- Ag7AuIn2Sb (Cm): rMS-RPBEl density of states N(E) averaged over approximately E_F ± 0.4 eV 0.297 states/eV per atom
- Cu2Ga12LaSr (I4/mmm): r²SCAN density of states N(E) averaged over approximately E_F ± 0.4 eV 0.242 states/eV per atom
- In2Al4N5As (P3m1), on the lattice of Ga2Al4N5As: r²SCAN density of states N(E) averaged over approximately E_F ± 0.4 eV 0.078 states/eV per atom
- V2IrCo (R-3m): OFR2 (remark: not the ground state; doubtful) density of states N(E) averaged over approximately E_F ± 0.4 eV 1.488 states/eV per atom, maximum spin magnetic moment on a single atom 1.485 μB
- Fe13Ge3 (Pm-3m), uniaxial strain ε = +1.5% along [110]: mBEEF density of states N(E) averaged over approximately E_F ± 0.4 eV 0.672 states/eV per atom, spin polarisation of the electronic states near the Fermi level -44.35 %, maximum spin magnetic moment on a single atom 2.763 μB
- Sn2Si4C5Ge (Pmm2), at 10 GPa: r2SCAN-L density of states N(E) averaged over approximately E_F ± 0.4 eV 0.081 states/eV per atom
- NbS2Se6Sn3 (P2/m), uniaxial strain ε = -1.5% along [001]: HSE density of states N(E) averaged over approximately E_F ± 0.4 eV 0.125 states/eV per atom
- Ni2Mo3O8 (P63mc): r²SCAN (remark: doubtful: a label or description may not fit the structure that was computed) density of states N(E) averaged over approximately E_F ± 0.4 eV 0.261 states/eV per atom, spin polarisation of the electronic states near the Fermi level -63.57 %, maximum spin magnetic moment on a single atom 1.647 μB; vs expt.: ordered moment 1.47 μB (hexagonal, polar honeycomb M2Mo3O8 type, single crystal, for Ni, 2 K, single-crystal neutron diffraction)
- Al2Ge4Mn6Sc (P-6m2), spin polarization neglected: r²SCAN density of states N(E) averaged over approximately E_F ± 0.4 eV 1.151 states/eV per atom
- O9Pb3RuTiZr (Amm2), under biaxial strain of -1.2% in the (100) plane: HSE density of states N(E) averaged over approximately E_F ± 0.4 eV 0.064 states/eV per atom, spin polarisation of the electronic states near the Fermi level -99.99 %, maximum spin magnetic moment on a single atom 1.241 μB, strain energy E_s 3.015 meV per atom, half-trace of the in-plane stress tensor (compression negative) -3.256 GPa
- LaNiNb2O7I (P4/mmm): AM05 density of states N(E) averaged over approximately E_F ± 0.4 eV 0.140 states/eV per atom
- MgZnLa2In2 (Cmme): r²SCAN density of states N(E) averaged over approximately E_F ± 0.4 eV 0.858 states/eV per atom, total-energy difference E − E(ordered Immm) 12.60 meV per atom
- Ti4Ru2Fe4Ir2Zn3Ga (Fmm2), at 4 GPa: GAM (remark: doubtful) density of states N(E) averaged over approximately E_F ± 0.4 eV 0.909 states/eV per atom, spin polarisation of the electronic states near the Fermi level -59.23 %, maximum spin magnetic moment on a single atom 2.457 μB
- Ag6InNi3Sb (Cm), uniaxial strain ε = +1% along [010]: DFT-LDA density of states N(E) averaged over approximately E_F ± 0.4 eV 0.533 states/eV per atom
- W2Co2Ni3 (Cmmm), spins 120° spiral: GGA-PBEsol density of states N(E) averaged over approximately E_F ± 0.4 eV 1.403 states/eV per atom, maximum spin magnetic moment on a single atom 0.740 μB, energy relative to the state initialized with parallel spins 108.9 meV per Co atom
- Ni2In (Pnma): GGA-PBEsol density of states N(E) averaged over approximately E_F ± 0.4 eV 0.760 states/eV per atom